Task: estimate the PBEsol result for the (0 0 1) facet of orthorhombic dicobalt carbide (Co2C) (Pnnm) (thickness t = 4.3 Å).
Answer: magnetic moment 0.48 μB/atom

Task: estimate the LDA result for the (10-10) surface of FeGa2Al6 (P-62m) (18.2 Å film).
Answer: magnetic moment 0.04 μB/atom

Task: estimate the HSE12s result for trigonal Mg3Sc9O2 (P-3m1).
Answer: density of states within about 0.4 eV of the Fermi level 0.719 states/eV per atom

Task: estimate the PET-OMat-S (machine-learned potential) result for an arsenic dopant on a tin site (site 1 of 4) in monoclinic ordered Sn0.4Ge0.6 (Cm) (1 out of 12).
Answer: substitution energy 0.21 eV

Q: What does PBEsol give for orthorhombic Ti3Ni5 (Amm2)?
A: The formation energy is -0.38 eV/atom.

Task: estimate the PBEsol result for a neutral tantalum vacancy (site 1 of 3) in tetragonal TiTa3Mo4 (P4/mmm) (simulation box of 32 atoms).
Answer: density of states within about 0.4 eV of the Fermi level 0.939 states/eV per atom

Q: What does PBEsol give for a neutral manganese vacancy in cubic TaMnRuGa (F-43m) (simulation box of 32 atoms)?
A: The mean outward shift of the defect site's first shell of neighbours is -0.045 Å and the largest shift of a host atom is 0.051 Å.

Task: estimate the r2SCAN+SOC result for the (0 1 0) facet of orthorhombic Hf5C4N (Immm) (thickness t = 4.6 Å) (remark: doubtful: it includes the strain energy of another functional's geometry).
Answer: surface energy 1.99 J/m2

Q: What does TPSS give for a neutral arsenic vacancy in WZ aluminum arsenide (48-site supercell, μ_As at the As-rich limit) (remark: doubtful: it includes the strain energy of another functional's geometry)?
A: The formation energy is 4.14 eV.

Task: estimate the r2SCAN result for Na substituting for Li in CsLiHgTe2 (I-4m2) (1 in 5).
Answer: computed widest gap near the Fermi level 1.067 eV and computed gap between filled and empty levels 1.067 eV

Q: What does LDA give for orthorhombic La3InGa (Fmmm)?
A: The formation energy is -0.47 eV/atom.

Q: What does PET-OMat-S (machine-learned potential) give for a neutral tin vacancy in tetragonal Ag2AuSn (P4/mmm) (pure-element reservoirs, 32-atom supercell)?
A: The formation energy is 0.74 eV.

Task: estimate the r2SCAN result for the (10-10) facet of hexagonal TiRh3 (P63/mmc) (thickness t = 9.4 Å).
Answer: density of states within about 0.2 eV of the Fermi level 0.837 states/eV per atom

Task: estimate the PBEsol+DMFT result for tetragonal ordered FeS0.5Te0.375Se0.125 (I4mm).
Answer: computed band gap 0.00 eV

Q: What does mBEEF give for a neutral potassium vacancy in trigonal CsKNaP (P-3m1) (pure-element reservoirs, 32-atom supercell) (remark: doubtful: it includes the strain energy of another functional's geometry)?
A: The formation energy is 1.16 eV.

Q: What does HSE06 give for ilmenite NiTiO3 (R-3) (remark: not the ground state)?
A: The computed widest gap near the Fermi level is 4.079 eV, the computed gap between filled and empty levels is 4.079 eV and the largest spin moment on one atom is 1.740 μB.
Measurements on it find an ordered moment of 2.25 μB (powder, for Ni, neutron diffraction).

Q: What does PBEsol give for tetragonal RbKMgH4 (I4mm)?
A: The bulk modulus is 22 GPa.

Q: What does r2SCAN+rVV10 give for neutral antisite ruthenium on the rhodium sublattice in monoclinic RuRh4 (C2/m) (30-site supercell, μ_Rh at the Rh-rich limit)?
A: The formation energy is 0.00 eV.

Q: What does r2SCAN+D3(BJ)-ATM give for neutral antisite antimony on the gallium sublattice (3-fold site) in rhombohedral Ga2B5P6Sb (R3m) (pure-element reservoirs, 42-atom supercell)?
A: The formation energy is 3.33 eV.

Task: estimate the TM result for tetragonal V8CdIr7 (I4mm) (mid pair).
Answer: density of states within about 0.4 eV of the Fermi level 0.944 states/eV per atom

Q: What does r2SCAN+rVV10 give for a sheet of Cu2SnCl6 (R-3) (1 layer)?
A: The hole mass (harmonic mean over directions) is 2.291 m_e.

Q: What does LDA give for the (1 1 0) facet of tetragonal Zr3Fe2Cu (P4/mmm) (thickness t = 4.4 Å)?
A: The work function is 4.01 eV.

Task: estimate the PBEsol result for Ca4MgAg (P4/mmm).
Answer: density of states within about 0.4 eV of the Fermi level 0.893 states/eV per atom, shear modulus (Hill average) 13.30 GPa, Young's modulus (Hill average) 34.02 GPa, elastic constant C11 42.90 GPa, elastic constant C12 15.66 GPa and elastic constant C13 19.79 GPa

Task: estimate the PET-OMat-S (machine-learned potential) result for orthorhombic SrScCuSeTe2 (Cmcm).
Answer: shear modulus (Hill average) 26.81 GPa, Young's modulus (Hill average) 67.42 GPa, Poisson's ratio (Hill average) 0.257, longitudinal speed of sound in a polycrystal 3.821 km/s, transverse speed of sound in a polycrystal 2.184 km/s and elastic Debye temperature 243.6 K